Experiment gives ZnF2 (P42/mnm) a = 4.703, c = 3.134 Å (rutile). We ran PBE on rutile ZnF₂ (space group P4₂/mnm, tetragonal) and found that its cell parameter a is 4.801 Å and its c is 3.174 Å.
Experimentally, NaNO2 (Imm2) has a bulk modulus of 21.9 GPa (single crystal, diamond-anvil single-crystal XRD). When ferroelectric NaNO₂ is calculated with vdW-DF-cx, Reuss's bound, as under hydrostatic pressure, the bulk modulus K is 23 GPa.
When red bronze KMo₃O₉ (space group C2/m, monoclinic) is calculated with optB86b-vdW, the cell parameter a is 14.334 Å, the b-axis lattice constant is 7.701 Å, the c is 6.393 Å and the crystallographic angle β is 92.44 °.
Measurements on BaS (Fm-3m) find a band gap of 3.78 eV (rock salt, indirect). When rock-salt BaS (space group Fm3̄m, cubic) (geometry: r2SCAN-rVV10) is calculated with HSE06, changed by as much as spin-orbit coupling changes the semilocal one, the calculated bandgap is 3.07 eV.
In experiments on Bi7O5F11 (C2), the band gap is 4.05 eV (UV-vis diffuse reflectance). We ran DD-r2SCANH with spin-orbit coupling on Bi₇O₅F₁₁ (space group C2, monoclinic) (at the r2SCAN geometry) and found that its calculated bandgap is 5.79 eV.
In experiments on GaS (P63/mmc), the band gap is 2.5 eV. When beta-GaS (space group P6₃/mmc, hexagonal) (geometry: r2SCAN-rVV10) is calculated with r2SCAN+rVV10 with independent particles and HSE06's gap, where absorption reaches 1 per μm (remark: by direct transitions alone, 0.61 eV above the indirect gap), the calculated optical bandgap is 2.94 eV.
When anglesite (PbSO4) (space group Pnma) is calculated with PBE, the mean atomic volume is 14.1 Å3/atom.
When VMoO₅ (space group P4/n, tetragonal) is calculated with vdW-DF-cx (remark: in its own antiferromagnetic order), the magnetic moment is 0.00 μ_B/atom.
As measured, EuTiO3 (Pm-3m) has a C44 of 116.3 GPa (cubic perovskite, single crystal, 288 K, resonant ultrasound spectroscopy). We ran HSEsol on EuTiO3 (space group Pm-3m) and found that its C33 is 390 GPa, its C44 is 123 GPa and its C66 is 123 GPa.
When Mo₂S₃ (space group P2₁/m, monoclinic) is calculated with BEEF-vdW, the magnetic moment is 0.00 μ_B/atom.
As measured, La2S3 (Pnma) has a formation enthalpy of -1287 kJ/mol (orthorhombic). When alpha-La₂S₃ is calculated with r2SCAN+rVV10, the ΔH_f is -2.54 eV per atom.
We ran HSE06 on CsBa₂SnS₄Cl (space group P2₁/c, monoclinic) and found that its cell parameter a is 10.019 Å, its b-axis lattice constant is 8.928 Å, its c is 12.716 Å and its crystallographic angle β is 91.06 °.
We ran LDA on Cs₂SnI₆ double perovskite (remark: without LO-TO splitting) and found that its ω_max(Γ) is 162 cm-1.
Measurements on InP (F-43m) find an electronic permittivity of 9.6 (cubic). We ran r2SCAN0 on zinc-blende InP (space group F4̄3m, cubic) and found that its high-frequency dielectric constant is 8.47.
Measurements on Pb5Ge3O11 (P3) find a bulk modulus of 39.51 GPa (trigonal, single crystal, 298 K, Hill average of single-crystal constants, adiabatic, ultrasonic pulse). When Pb₅Ge₃O₁₁ (space group P3, trigonal) is calculated with HSE06, the bulk modulus K is 32 GPa.
Experiment gives Ca2Fe2O5 (Pnma) a volume of 12.40 Å³/atom (diffraction). We ran r2SCAN+D3 on brownmillerite Ca₂Fe₂O₅ and found that its mean atomic volume is 12.2 Å3/atom.
Experimentally, K2O2 (Cmce) has a = 6.736, b = 7.001, c = 6.479 Å (diffraction, on the paper's own axes). When K₂O₂ (space group Cmce, orthorhombic) is calculated with LAK, the cell parameter a is 6.681 Å, the b-axis lattice constant is 6.948 Å and the c is 6.464 Å.
When Li2MoO3(TeO3) (space group P21/c) is calculated with r2SCAN0, the ΔH_f is -1.88 eV per atom.
When mullite-type BiMn₂O₅ is calculated with revPBE, the static relative permittivity is 32.2.
In the lab, BaCuTeF (P4/nmm) shows a band gap of 2.3 eV (298 K, bulk sample). We ran PBEsol on BaCuTeF (space group P4/nmm, tetragonal) and found that its calculated E_g (direct) is 0.85 eV.
When ZnCr2Se4 (space group Fd-3m) is calculated with LAK, the mean atomic volume is 21.9 Å3/atom.
In experiments on CuTe (Pmmn), a = 3.1, b = 4.02, c = 6.86 Å (diffraction, on the paper's own axes). We ran vdW-DF3-opt2 on vulcanite CuTe and found that its cell parameter a is 3.209 Å, its b-axis lattice constant is 3.992 Å and its c is 7.030 Å.
In the lab, MnPd (P4/mmm) shows an ordered moment of 4.4 μB (for Mn, neutron diffraction). When MnPd (space group Pm3̄m, cubic) is calculated with r2SCAN, the m_spin(Mn) is 4.13 μ_B.
In experiments on YbSe (Fm-3m), the bulk modulus is 61 GPa. When rock-salt YbSe is calculated with r2SCAN0, the bulk modulus K is 53 GPa.
When Rh₂FeSn (space group I4/mmm, tetragonal) is calculated with PET-OMATPES (a learned potential that was trained on r2SCAN), at its own relaxed structure and not DFT's, the mean atomic volume is 15.0 Å3/atom.
When Ir3Ge7-type Mo₃Sb₇ is calculated with HSE06, the magnetic moment is 0.00 μ_B/atom.
When P₂Se₅ (space group P2₁/c, monoclinic) is calculated with OFR2, the cell parameter a is 6.933 Å, the b-axis lattice constant is 20.401 Å, the c is 5.703 Å and the crystallographic angle β is 113.47 °.
In the lab, SrB4O7 (Pmn21) shows a = 10.706, b = 4.431, c = 4.237 Å (diffraction, on the paper's own axes). We ran LDA on SrB₄O₇ (space group Pmn2₁, orthorhombic) and found that its cell parameter a is 10.598 Å, its b-axis lattice constant is 4.376 Å and its c is 4.187 Å.
Measurements on FeO (Fm-3m) find a formation enthalpy of -272 kJ/mol, or -1.41 eV/atom (powder, tabulated thermochemical value). When B1 FeO is calculated with LAK, the ΔH_f is -1.33 eV per atom.
Measurements on NiCl2 (R-3m) find a volume of 20.31 Å³/atom (diffraction). We ran PBE0 on CdCl2-type NiCl₂ and found that its mean atomic volume is 23.3 Å3/atom.
We ran LAK on TiRh (space group P4/mmm, tetragonal) (remark: in its own antiferromagnetic order) and found that its magnetic moment is 0.00 μ_B/atom.
Experimentally, LiGaTe2 (I-42d) has a band gap of 2.31 eV (chalcopyrite). When chalcopyrite LiGaTe2 (space group I-42d) is calculated with r2SCAN+D4, the calculated E_g (direct) is 2.24 eV.